Simulation summary

Formula, Space group, Case, lab value, Method, Remark, Volume [Å³/atom]
trigonal Ba2ZnO3, P-3m1, -, Ba2ZnO3 (C2/c): volume = 17.36 Å³/atom (diffraction), r²SCAN, -, 17.0
triclinic C10H6Br2AgI4N2, P-1, at 3 GPa, -, rVV10, doubtful: it relaxed to a cell whose proportions differ from the given one's by over 8%, 15.6